r2SCAN run on trigonal BaZn2Bi2 (P-3m1) finished: mean atomic volume = 31 Å³ per atom
HSE06+D3 run on C18Br2F10N2S2 (P21/c), at 4 GPa finished: d_max from F to its first coordination shell = 1.333 Å, volume change = -17.44 %
LDA (VWN) run on tetragonal LaVNO (P4/mmm) finished: net spin moment = 0.0 μ_B/atom
PBEsol+DMFT run on tetragonal V7Pd9 (I4/mmm) finished: largest long-lived d-shell local moment in the paramagnetic state = 0.793 μB, max. d-shell μ_inst = 2.143 μB, ratio of the quasiparticle effective mass to the band mass = 1.612
PBEsol run on Mg5CrNi2O8 (P4/mmm) finished: elastic Debye temperature θ_D = 699.6 K
vdW-DF2 run on orthorhombic MoTi3NiSi7 (Pmm2), in the unit cell of MoCo3NiSi7 finished: density of states N(E) averaged over approximately E_F ± 0.4 eV = 0.484 states/eV per atom
SCAN+rVV10 run on plattnerite (PbO2) finished: R at 589 nm = 19.29 %, refractive index at a wavelength of 589 nm = 2.407, imaginary part of the refractive index at 589 nm = 0.567, refractive index at a wavelength of 193 nm = 1.790, imaginary part of the refractive index at 193 nm = 0.825; vs experiment: refractive index 2.3 (plattnerite, at 671 nm, nearly opaque, no birefringence seen)
rMS-RPBEl run on DyPtSb (I-4m2), +1% uniaxial strain along [001] finished: net spin moment = 0.0 μ_B/atom
MACE-MPA-0 (machine-learned potential) run on trigonal Co2PtCu4Al3 (P3m1) finished: bulk elastic modulus = 120 GPa
LDA run on monoclinic Ca4Mg2As2BiSb (Cm) (remark: doubtful) finished: CBM effective mass = 0.29 mₑ
PET-OMat-S+D3(BJ) (machine-learned potential) run on CClN (Pmmn) finished: lowest zone-center optical phonon frequency (negative if imaginary) = 58.51 cm^-1
PBEsol run on hexagonal ZrGe2 (P6_222) finished: mean atomic volume = 18 Å³ per atom; vs experiment: ZrGe2 (Cmcm): volume 17.78 Å³/atom (diffraction)
LDA run on trigonal Al2B2P3N (P3m1) finished: density of states N(E) averaged over approximately E_F ± 0.2 eV = 0.123 states/eV per atom
PBEsol run on Rh2Pt5 (C2/m) finished: density of states N(E) averaged over approximately E_F ± 0.2 eV = 1.810 states/eV per atom
HSE06 run on Li2CoCrO4 (C2/m), +0.5% uniaxial strain along [001] finished: calculated band gap = 3.7 eV
PET-OMat-S (machine-learned potential) run on tetragonal Zr4CrFe3 (P4/mmm) finished: VRH shear modulus G = 58.80 GPa, polycrystalline Young's modulus (Hill) = 154.7 GPa, elastic tensor component C11 = 251.6 GPa, elastic tensor component C12 = 80.95 GPa, elastic tensor component C13 = 84.22 GPa, elastic tensor component C33 = 253.1 GPa
HSE06 run on tetragonal MgTaOs2 (P4/mmm) finished: bulk elastic modulus = 216 GPa
r2SCAN run on tetragonal TaCo2In (P4/mmm) (remark: doubtful) finished: mean atomic volume = 15 Å³ per atom
PBEsol run on In2Ga3P5 (Cm), +2.4% uniaxial strain along [010], other dimensions held finished: calculated E_g^dir = 0.969 eV; vs experiment: Ga0.6In0.4P (alloy, F-43m): optical gap 1.85 eV (continuous film 3-3.5 nm thick on GaP(111), ion-implanted and annealed, light absorption edge extrapolation)
MN12-SX run on cubic Fr2PtF6 (Fm-3m), in the unit cell of Fr2NiF6 finished: threshold energy for strong absorption (10 per micrometer) = 7.659 eV, R at 589 nm = 4.772 %, refractive index at a wavelength of 589 nm = 1.559, imaginary part of the refractive index at 589 nm = 0.000, refractive index at a wavelength of 193 nm = 1.744, imaginary part of the refractive index at 193 nm = 0.000
r2SCAN run on monoclinic CrPt5 (Pm), uniaxial strain ∥ [010]: +2.4% finished: net spin moment = 0.0 μ_B/atom
AM05 run on orthorhombic KAlTe2 (Immm) (remark: doubtful: it includes the strain energy of another functional's geometry) finished: relative total energy (C2/c phase taken as zero) = 48.62 meV per atom
MACE-MPA-0 (machine-learned potential) run on tetragonal VIr2Zn (P4/mmm) finished: ΔH_f = -0.4 eV/atom
LDA run on Ba4CuAuSb2 (P4/mmm) finished: CBM effective mass = 0.15 mₑ
r2SCAN run on monoclinic Nb3VSe10 (Pm) finished: density of states N(E) averaged over approximately E_F ± 0.4 eV = 0.192 states/eV per atom
r2SCAN run on monoclinic Li3MgRh4Zn4 (Cm) finished: bulk elastic modulus = 110 GPa
HSE06 run on tetragonal Y2BiO2 (I4/mmm), under uniaxial strain of +3.6% in the [100] direction, other dimensions fixed finished: calculated band gap = 0.0 eV; vs experiment: unstrained Y2BiO2 (I4/mmm): band gap 0 eV (a metal, no gap)
r2SCAN run on orthorhombic SnZn4S3Se2 (Imm2) finished: directional harmonic mean hole mass ⟨1/m_h*⟩⁻¹ = 1.068 mₑ
PBEsol+DMFT run on tetragonal La2CoNiCu2Si4 (P4mm) finished: largest long-lived d-shell local moment in the paramagnetic state = 0.118 μB, max. d-shell μ_inst = 1.364 μB, ratio of the quasiparticle effective mass to the band mass = 1.124
SevenNet-0 (machine-learned potential) run on cubic Li2BeSn (F-43m) finished: VRH shear modulus G = 13.79 GPa, polycrystalline Young's modulus (Hill) = 38.67 GPa, elastic tensor component C11 = 80.47 GPa, elastic tensor component C12 = 58.54 GPa, elastic tensor component C44 = 16.07 GPa, Poisson's ratio ν_H in the Hill approximation = 0.402
HLE16 run on C20H16 (P-1), at 3 GPa (remark: doubtful) finished: directional harmonic mean hole mass ⟨1/m_h*⟩⁻¹ = 3.182 mₑ
vdW-DF3-opt2 run on rhombohedral NaZnF3 (R3c) finished: ΔH_f = -2.6 eV/atom; vs experiment: NaZnF3 (Pnma): formation enthalpy -1344 kJ/mol (powder, 298 K, solution calorimetry in nitric acid)